First-principles data

MnCoB (space group No. 127), spin-restricted; DFT (r2SCAN); formation energy from the elements -0.05 eV/atom
Fr2TiF6 (space group R-3m); hybrid DFT (HSE06); formation energy from the elements -3.38 eV/atom
LiRhZnSb (space group F-43m); DFT (r2SCAN); formation energy from the elements -0.44 eV/atom
InSe (space group No. 12); vdW-DF3-opt2; formation energy from the elements -0.43 eV/atom; vs lab value: InSe (R3m): formation enthalpy -118 kJ/mol, or -0.611 eV per atom (at 298 K)